Y5Te4Se4 [P2/m, No. 10] by r²SCAN+rVV10 → bulk modulus 31 GPa
CoNi4Cu11 [R-3m, No. 166] by r2SCAN meta-GGA → bulk modulus 180 GPa
CuFeGe2O6 [C2/c, No. 15] by r²SCAN+U → bulk modulus 84 GPa
Ni2AlSi [P63/mmc, No. 194] by r2SCAN meta-GGA → bulk modulus 182 GPa
LiBaMgGaSiN4 [P42, No. 77] by r²SCAN+rVV10 → bulk modulus 122 GPa
K3Pd8Hg [R3m] by r2SCAN meta-GGA → bulk modulus 79 GPa
W2CoGa [P4/nmm, No. 129] by r2SCAN meta-GGA → bulk modulus 213 GPa
ordered BeGe0.5Si0.5As2 [Pc, No. 7] by r²SCAN+rVV10 → bulk modulus 82 GPa
Na7Bi2Nb5O21 [R3] by r2SCAN meta-GGA → bulk modulus 124 GPa
Sc2NbGaC2 [P63/mmc, No. 194] by r2SCAN meta-GGA → bulk modulus 138 GPa
Sr2MnGeO6 [Fm-3m, No. 225] by r²SCAN+rVV10 → bulk modulus 198 GPa
PrMo6Se8 [R-3, No. 148] by r2SCAN meta-GGA → bulk modulus 76 GPa
YBiThTe2 [R3m, No. 160] by r²SCAN+D4 → bulk modulus 25 GPa
Fe3Al2Si3 [P-1, No. 2] by r²SCAN+rVV10 → bulk modulus 190 GPa; vs lab value: bulk modulus 152 GPa (polycrystal, 98% dense, ultrasonic sound velocities)
Ni3InN [Cmcm, No. 63] by r2SCAN meta-GGA → bulk modulus 154 GPa
LaBN2 [R-3c, No. 167] by r2SCAN meta-GGA → bulk modulus 144 GPa
PbV2O7 [P63/m, No. 176] by r²SCAN+U → bulk modulus 28 GPa
HfTa [Cmmm, No. 65] by r2SCAN meta-GGA → bulk modulus 146 GPa
La3Al8C8 [P-3m1, No. 164] by r2SCAN meta-GGA → bulk modulus 133 GPa
ThCu2Zn9 [I41/amd, No. 141] by r2SCAN meta-GGA → bulk modulus 112 GPa
Ba2Sr2Ni8V7MoO32 [C2, No. 5] by r²SCAN+U → bulk modulus 100 GPa
Ba4GeSe2 [I-42d, No. 122] by r2SCAN meta-GGA → bulk modulus 28 GPa
ordered In0.4Al0.6As [Pmn21, No. 31] by r²SCAN+rVV10 → bulk modulus 70 GPa
Sc2BiAs [P4/nmm] by r2SCAN meta-GGA → bulk modulus 73 GPa
Rb3Ba10Cu2Nb15O50 [Pm, No. 6] by r2SCAN meta-GGA → bulk modulus 83 GPa
HfZr2Au2N2 [R-3m, No. 166] by r2SCAN meta-GGA → bulk modulus 173 GPa
Sc2Nb2C3 [R-3m, No. 166] by r2SCAN meta-GGA → bulk modulus 158 GPa
Y2AlGe [P21/m, No. 11] by r2SCAN meta-GGA → bulk modulus 76 GPa
PdSe2 [C2/c] by r²SCAN+rVV10 → bulk modulus 59 GPa
β-AlF3 by r2SCAN meta-GGA → bulk modulus 50 GPa; vs lab value: AlF3 (R-3c): bulk modulus 53.06 GPa (powder, 295 K, diamond-anvil X-ray diffraction)
Rb4Y2CdHfO8 [P312, No. 149] by r²SCAN+rVV10 → bulk modulus 94 GPa
BaAl2O(BO3)2 [P21/m] by r2SCAN meta-GGA → bulk modulus 54 GPa